At the DFT-r2SCAN level, LaYSc$_{6}$ (No. 187) shows a modulus of elasticity in shear of 27.8 GPa, a Young modulus of 69.6 GPa, a lateral contraction ratio ν of 0.25, a ρ$_{calc}$ of 3.75 g/cm^3, a bulk modulus (K) of 46.9 GPa and a universal anisotropy factor A$_{U}$ of 0.10.
According to DFT-r2SCAN, Zr$_{2}$Ti$_{3}$Ir (No. 166) has a modulus of elasticity in shear of 57.4 GPa, a Young modulus of 152 GPa, a lateral contraction ratio ν of 0.32, a ρ$_{calc}$ of 7.83 g/cm^3, a bulk modulus (K) of 141 GPa and a universal anisotropy factor A$_{U}$ of 0.37.
At the DFT-r2SCAN level, Sr2Ag3InGa4 (P-4m2) shows a modulus of elasticity in shear of 25.1 GPa, a Young modulus of 66.0 GPa, a lateral contraction ratio ν of 0.32, a ρ$_{calc}$ of 6.63 g/cm^3, a bulk modulus (K) of 59.6 GPa and a universal anisotropy factor A$_{U}$ of 0.35.
At the DFT-r2SCAN level, Ca$_{14}$Si$_{19}$ (No. 167) shows a modulus of elasticity in shear of 41.9 GPa, a Young modulus of 102 GPa, a lateral contraction ratio ν of 0.22, a ρ$_{calc}$ of 2.46 g/cm^3, a bulk modulus (K) of 61.0 GPa and a universal anisotropy factor A$_{U}$ of 0.10.
At the DFT-r2SCAN level, La$_{3}$Ni$_{4}$Ge$_{2}$Si$_{2}$ (No. 71) shows a modulus of elasticity in shear of 39.7 GPa, a Young modulus of 106 GPa, a lateral contraction ratio ν of 0.33, a ρ$_{calc}$ of 6.83 g/cm^3, a bulk modulus (K) of 106 GPa and a universal anisotropy factor A$_{U}$ of 0.28.
At the r2SCAN+U level, BaMnV2O8 (C2/m) shows a modulus of elasticity in shear of 35.6 GPa, a Young modulus of 88.9 GPa, a lateral contraction ratio ν of 0.25, a ρ$_{calc}$ of 4.01 g/cm^3, a bulk modulus (K) of 49.7 GPa and a universal anisotropy factor A$_{U}$ of 1.0.
According to DFT-r2SCAN, AgCu2VSe4 (P-42m) has a modulus of elasticity in shear of 16.4 GPa, a Young modulus of 42.0 GPa, a lateral contraction ratio ν of 0.28, a ρ$_{calc}$ of 5.21 g/cm^3, a bulk modulus (K) of 32.4 GPa and a universal anisotropy factor A$_{U}$ of 0.77.
According to DFT-r2SCAN, In$_{2}$O(AsO$_{4}$) (No. 2) has a modulus of elasticity in shear of 46.3 GPa, a Young modulus of 119 GPa, a lateral contraction ratio ν of 0.28, a ρ$_{calc}$ of 6.01 g/cm^3, a bulk modulus (K) of 87.7 GPa and a universal anisotropy factor A$_{U}$ of 0.61.
At the DFT-r2SCAN level, CaAgIn$_{3}$ (No. 107) shows a modulus of elasticity in shear of 23.7 GPa, a Young modulus of 61.8 GPa, a lateral contraction ratio ν of 0.30, a ρ$_{calc}$ of 6.44 g/cm^3, a bulk modulus (K) of 52.4 GPa and a universal anisotropy factor A$_{U}$ of 0.29.
At the DFT-r2SCAN level, Ti2VGe2 (P4/mbm) shows a modulus of elasticity in shear of 96.3 GPa, a Young modulus of 235 GPa, a lateral contraction ratio ν of 0.22, a ρ$_{calc}$ of 6.29 g/cm^3, a bulk modulus (K) of 138 GPa and a universal anisotropy factor A$_{U}$ of 0.22.
According to DFT-r2SCAN, YScCS (No. 160) has a modulus of elasticity in shear of 83.8 GPa, a Young modulus of 204 GPa, a lateral contraction ratio ν of 0.22, a ρ$_{calc}$ of 4.31 g/cm^3, a bulk modulus (K) of 120 GPa and a universal anisotropy factor A$_{U}$ of 0.06.
According to DFT-r2SCAN, TeO$_{3}$ (No. 182) has a modulus of elasticity in shear of 118 GPa, a Young modulus of 284 GPa, a lateral contraction ratio ν of 0.21, a ρ$_{calc}$ of 6.65 g/cm^3, a bulk modulus (K) of 159 GPa and a universal anisotropy factor A$_{U}$ of 0.47. Experiment gives TeO3 (α) a density of 5.08 g/cm³.
According to DFT-r2SCAN, Ca$_{2}$HfZrAs$_{4}$ (No. 10) has a modulus of elasticity in shear of 53.1 GPa, a Young modulus of 130 GPa, a lateral contraction ratio ν of 0.22, a ρ$_{calc}$ of 5.88 g/cm^3, a bulk modulus (K) of 77.6 GPa and a universal anisotropy factor A$_{U}$ of 0.57.
At the DFT-r2SCAN level, AlB2-type VB2 (P6/mmm) shows a modulus of elasticity in shear of 256 GPa, a Young modulus of 597 GPa, a lateral contraction ratio ν of 0.16, a ρ$_{calc}$ of 5.18 g/cm^3, a bulk modulus (K) of 293 GPa and a universal anisotropy factor A$_{U}$ of 0.12. In the lab, it shows a Young's modulus of 510 GPa, a density of 5.1 g/cm³ (AlB2 type, X-ray density) and a bulk modulus of 262 GPa (high-pressure X-ray diffraction).
According to DFT-r2SCAN, Zr2AgC (Cmcm) has a modulus of elasticity in shear of 59.3 GPa, a Young modulus of 155 GPa, a lateral contraction ratio ν of 0.31, a ρ$_{calc}$ of 7.44 g/cm^3, a bulk modulus (K) of 134 GPa and a universal anisotropy factor A$_{U}$ of 0.74.
According to DFT-r2SCAN, V$_{4}$C$_{2}$AsP (No. 187) has a modulus of elasticity in shear of 145 GPa, a Young modulus of 358 GPa, a lateral contraction ratio ν of 0.24, a ρ$_{calc}$ of 6.08 g/cm^3, a bulk modulus (K) of 226 GPa and a universal anisotropy factor A$_{U}$ of 0.31.